Within DFT (PBEsol), PtPdAgB (R3m) is found to have a mean atomic volume of 14 Å3/atom.

Within DFT (PBEsol), MgHgZn2Te4 (I-42m) is found to have a mean atomic volume of 31 Å3/atom.

MgY2Cd4 (C2/m) was studied in r2SCAN+D3(BJ)-ATM, where its mean atomic volume equals 24 Å3/atom.

Cd2Zn3S3Se2 (R3m) was studied in DFT (PBEsol), where its mean atomic volume equals 23 Å3/atom.

Within DFT-LDA, In2Ga4Te3S3 (Cm) is found to have a mean atomic volume of 26 Å3/atom.

Within CHGNet 0.3.0 (machine-learned potential), σ-Ni2P2O7 (remark: not the ground state) is found to have a mean atomic volume of 11 Å3/atom. Experiment gives it a volume of 10.42 Å³/atom (diffraction).

Within r2SCAN meta-GGA, WInO4 (C2/m) is found to have a mean atomic volume of 12 Å3/atom.

Ta2Mo (I4/mmm) was studied in DFT (PBEsol), where its mean atomic volume equals 17 Å3/atom.

Ag8Ge (I4/mmm) was studied in DFT (PBEsol), where its mean atomic volume equals 17 Å3/atom.

Mg5STe4 (I-4m2) was studied in r2SCAN meta-GGA, where its mean atomic volume equals 31 Å3/atom.

AgCu (P2_1/m) was studied in DFT (PBEsol), where its mean atomic volume equals 14 Å3/atom.

Zn3Cd3S2SeTe3 (Cm) was studied in DFT (PBEsol), where its mean atomic volume equals 27 Å3/atom.

TaSeS (Pm) was studied in r2SCAN+D3(BJ), where its mean atomic volume equals 21 Å3/atom.

Hf6SnC (R-3) was studied in DFT (PBEsol), where its mean atomic volume equals 20 Å3/atom.

Zr3TeSe2 (R32) was studied in PET-OMAD-S (machine-learned potential), where its mean atomic volume equals 21 Å3/atom.

Within r2SCAN meta-GGA, Pt3CuNiAl3 (I4mm) is found to have a mean atomic volume of 14 Å3/atom.

Within SevenNet-0 (machine-learned potential), SnSiGe2 (Imm2) is found to have a mean atomic volume of 26 Å3/atom.

MoCo8 (I4/mmm) was studied in DFT (PBEsol), where its mean atomic volume equals 11 Å3/atom.

BaScAuTe3 (P21/m) was studied in r2SCAN meta-GGA, where its mean atomic volume equals 31 Å3/atom.

Within rVV10, Nb4Se7S (P3m1) is found to have a mean atomic volume of 22 Å3/atom.

Within r2SCAN meta-GGA, Pt3Si (C2/m) is found to have a mean atomic volume of 15 Å3/atom.

Al4NAsBiSb (Pm) was studied in r2SCAN meta-GGA, where its mean atomic volume equals 24 Å3/atom.

CoAl (P2_13) was studied in HSE06 hybrid DFT, where its mean atomic volume equals 12 Å3/atom.

Mo2S2SeTe (C2/m) was studied in MACE-MPA-0+D3(BJ) (machine-learned potential), where its mean atomic volume equals 20 Å3/atom.